Computed values

Ga5P3As2 (R3m)
functional: PET-OMat-S (machine-learned potential)
volume: 22 Å³ per atom

Fe3Ge (Pm-3m)
functional: LDA
volume: 11 Å³ per atom
experiment: Fe3Ge (P63/mmc): volume 12.21 Å³/atom (diffraction)

PtNiGeSi (Pm, #6)
functional: GGA-PBE
volume: 15 Å³ per atom

TiW<sub>2</sub>AlCo<sub>8</sub> (P3m1, #156)
functional: SevenNet-l3i5 (machine-learned potential)
volume: 12 Å³ per atom

Ti2CuZnSi4 (P-4m2), +1.2% biaxial strain in the (110) plane
functional: GGA-PBEsol
volume: 14 Å³ per atom

Ti<sub>3</sub>ZrN<sub>4</sub> (C2/m, #12)
functional: r²SCAN
volume: 10 Å³ per atom

LaYO<sub>3</sub> (P3m1, #156)
functional: SevenNet-0 (machine-learned potential)
volume: 15 Å³ per atom

SnZnSe<sub>2</sub> (R3m, #160)
functional: optB86b-vdW
volume: 27 Å³ per atom

In3Ga2P5 (R3m), -3% biaxial strain in the (0001) plane
functional: SevenNet-0 (machine-learned potential)
volume: 23 Å³ per atom

GaAlSb<sub>2</sub> (Cm, #8)
functional: PET-MAD-S 1.6 (machine-learned potential)
volume: 29 Å³ per atom

Nb<sub>5</sub>N<sub>6</sub> (P6<sub>3</sub>/mcm, #193), (10-10) plane strained biaxially by -0.8%
functional: MACE-MPA-0 (machine-learned potential)
volume: 11 Å³ per atom
experiment: unstrained Nb5N6 (P63/mcm): volume 11.02 Å³/atom (diffraction)

GaAl<sub>2</sub>Sb<sub>3</sub> (Imm2, #44), uniaxially strained by +1% along [010]
functional: GGA-PBE
volume: 30 Å³ per atom